Simulation summary

## trigonal CuGa3Ge (#152)
PET-OMat-S (machine-learned potential) results
elastic-constant Debye temperature TD: 219.7 K

## Sr3PdCu (P21/m)
DFT (PBEsol) results
elastic-constant Debye temperature TD: 177.8 K

## orthorhombic Zn2GaPN4 (#31)
hybrid DFT (HSE06) results
elastic-constant Debye temperature TD: 664.5 K

## orthorhombic Ta2Ti3Nb4 (#69)
PET-MAD-S 1.6 (machine-learned potential) results
elastic-constant Debye temperature TD: 169.4 K

## monoclinic La2C2O (#15)
DFT (r2SCAN) results
elastic-constant Debye temperature TD: 283.9 K

## Mg2LaPt (Cmcm)
DFT (r2SCAN) results
elastic-constant Debye temperature TD: 245.3 K

## monoclinic Ba2InPbP (#11)
DFT (PBEsol) results
elastic-constant Debye temperature TD: 147.2 K

## tetragonal BPSe4 (#82)
DFT (PBEsol) results
elastic-constant Debye temperature TD: 250.8 K

## Pb6SSe5 (C2/m)
MACE-MPA-0 (machine-learned potential) results
elastic-constant Debye temperature TD: 180.4 K

## monoclinic NbW2Mo8 (#12)
DFT (PBEsol) results
elastic-constant Debye temperature TD: 441.7 K

## Fr2Te3 (Cmc21)
DFT (PBEsol) results
elastic-constant Debye temperature TD: 107.4 K

## Cu4TiSiSe2Te4 (Cm)
MACE-MPA-0 (machine-learned potential) results
elastic-constant Debye temperature TD: 168.2 K

## monoclinic ordered Zr0.125Ti0.875Se (#8)
PET-MAD-S 1.6 (machine-learned potential) results
elastic-constant Debye temperature TD: 399.9 K

## orthorhombic ScHfIr2 (#71)
DFT (r2SCAN) results
elastic-constant Debye temperature TD: 304.1 K

## orthorhombic ordered In0.5Ga0.5P0.25Sb0.75 (#38)
DFT (PBEsol) results
elastic-constant Debye temperature TD: 231.0 K

## monoclinic ordered LiBa0.5Sr0.5Bi (#12)
DFT (PBEsol) results
elastic-constant Debye temperature TD: 209.7 K

## cubic Ba6ScPbO2 (#225)
DFT (r2SCAN) results
elastic-constant Debye temperature TD: 180.2 K

## tetragonal VPdAu (#107)
DFT (PBEsol) results
elastic-constant Debye temperature TD: 322.9 K

## trigonal SrFe2O6 (#162)
DFT (r2SCAN) results
elastic-constant Debye temperature TD: 485.1 K

## orthorhombic ordered Mg0.5Zn0.5Se0.125Te0.875 (#25)
hybrid DFT (HSE06) results
elastic-constant Debye temperature TD: 212.7 K

## orthorhombic Mg2YPd (#63)
DFT (PBEsol) results
elastic-constant Debye temperature TD: 297.9 K

## tetragonal Ta2WMn (#123)
DFT (r2SCAN) results
elastic-constant Debye temperature TD: 320.7 K

## BaCuBiTe3 (P21/m)
DFT (PBEsol) results
elastic-constant Debye temperature TD: 171.6 K

## CuAg3Ge4P4S4 (R3m)
PET-MAD-S 1.6 (machine-learned potential) results
elastic-constant Debye temperature TD: 305.8 K

## LaSi (Cmcm)
DFT (r2SCAN) results
elastic-constant Debye temperature TD: 326.1 K
observed: LaSi (Pnma): Debye temperature 317 K (ceramic, calorimetric, heat capacity)

## tetragonal Ca2PdH4 (#139)
DFT (PBEsol) results
elastic-constant Debye temperature TD: 427.1 K

## TiV5 (P2/m)
DFT (PBEsol) results
elastic-constant Debye temperature TD: 323.1 K

## trirutile ZnTa2O6
DFT (PBEsol) results
elastic-constant Debye temperature TD: 470.1 K

## rhombohedral CsRb2Au3SbAs (#160)
hybrid DFT (HSE06) results
elastic-constant Debye temperature TD: 108.8 K

## orthorhombic IrPdGe2 (#31)
DFT (r2SCAN) results
elastic-constant Debye temperature TD: 348.3 K

## rhombohedral Na4BaAs2 (#166)
DFT (PBEsol) results
elastic-constant Debye temperature TD: 252.2 K

## tetragonal CuAgAl2Te4 (#82)
DFT (r2SCAN) results
elastic-constant Debye temperature TD: 221.5 K